Computed values

formula  space group  system  method  result  measured
TaNbP2  Imm2  -1% uniaxial strain along [100]  DFT (PBE)  lattice constant a 3.299 Å; cell parameter along the b axis 3.361 Å; c 11.47 Å; density ρ 8.769 g cm⁻³; mean nearest-neighbour distance 2.536 Å; minimum distance from Nb to its nearest neighbors 2.531 Å  -
cubic ordered Mg0.75Cd0.25O  No. 221  -  DFT (PBEsol)  lattice constant a 4.398 Å; density ρ 4.867 g cm⁻³; mean nearest-neighbour distance 2.199 Å  -
SnGe2N4  Pm  -1.5% uniaxial strain along [100]  DFT (PBE)  lattice constant a 8.146 Å; cell parameter along the b axis 3.229 Å; c 8.341 Å; density ρ 5.466 g cm⁻³; mean nearest-neighbour distance 1.892 Å; minimum distance from Sn to its nearest neighbors 1.990 Å  -
HfZrO4  Pc  -  DFT (PBEsol)  lattice constant a 5.053 Å; cell parameter along the b axis 5.032 Å; c 5.238 Å; density ρ 8.321 g cm⁻³; mean nearest-neighbour distance 2.064 Å; conventional unit cell angle β 90.20 degrees  -
orthorhombic Ru3Pt  No. 25  -  DFT (PBEsol)  lattice constant a 2.716 Å; cell parameter along the b axis 4.304 Å; c 4.697 Å; density ρ 15.07 g cm⁻³; mean nearest-neighbour distance 2.652 Å  -
monoclinic LaCuS2  No. 14  P = 16 GPa  DFT (PBEsol)  lattice constant a 5.881 Å; cell parameter along the b axis 7.053 Å; c 6.583 Å; density ρ 6.540 g cm⁻³; mean nearest-neighbour distance 2.350 Å; minimum distance from S to its nearest neighbors 2.200 Å  LaCuS2 (monoclinic, P21/c) at ambient pressure: density 5.29 g/cm³ (single crystal, directly measured density); LaCuS2 (P21/c): a = 6.619, b = 7.31, c = 6.926 Å (diffraction, on the paper's own axes)
orthorhombic ordered Zr0.25Ti0.75Si  No. 36  biaxial ε_∥ = -3%, (100) plane  DFT (r2SCAN)  lattice constant a 7.511 Å; cell parameter along the b axis 9.862 Å; c 6.455 Å; density ρ 4.823 g cm⁻³; mean nearest-neighbour distance 2.469 Å; minimum distance from Zr to its nearest neighbors 2.588 Å  -
trigonal Ge2SbAuTe5  No. 156  biaxial ε_∥ = +1%, (0001) plane  DFT (PBE)  lattice constant a 4.293 Å; c 15.91 Å; density ρ 7.207 g cm⁻³; mean nearest-neighbour distance 2.957 Å; minimum distance from Au to its nearest neighbors 2.826 Å; distance from Au to its farthest first-shell neighbor 2.988 Å  -
monoclinic CdMnV2O6  No. 7  -  PBE+U  lattice constant a 7.705 Å; cell parameter along the b axis 5.281 Å; c 5.340 Å; conventional unit cell angle β 90.10 degrees  -
InGa2Al3Sb6  P31m  -1.2% uniaxial strain along [0001]  DFT (PBE)  lattice constant a 7.682 Å; c 7.194 Å; density ρ 4.813 g cm⁻³; mean nearest-neighbour distance 2.692 Å; minimum distance from In to its nearest neighbors 2.837 Å; distance from In to its farthest first-shell neighbor 2.837 Å  -
HfZr2GeO8  I-4  -0.5% biaxial strain in the (001) plane  DFT (PBEsol)  lattice constant a 4.967 Å; c 10.45 Å; density ρ 7.235 g cm⁻³; mean nearest-neighbour distance 1.938 Å; minimum distance from Zr to its nearest neighbors 2.033 Å; distance from Zr to its farthest first-shell neighbor 2.216 Å  -
alpha-iron  -  -  DFT (PBE)  lattice constant a 2.831 Å; density ρ 8.170 g cm⁻³; mean nearest-neighbour distance 2.452 Å  a = 2.86 Å (bcc, 298 K), density 7.86 g/cm³ (bc cubic, 293 K)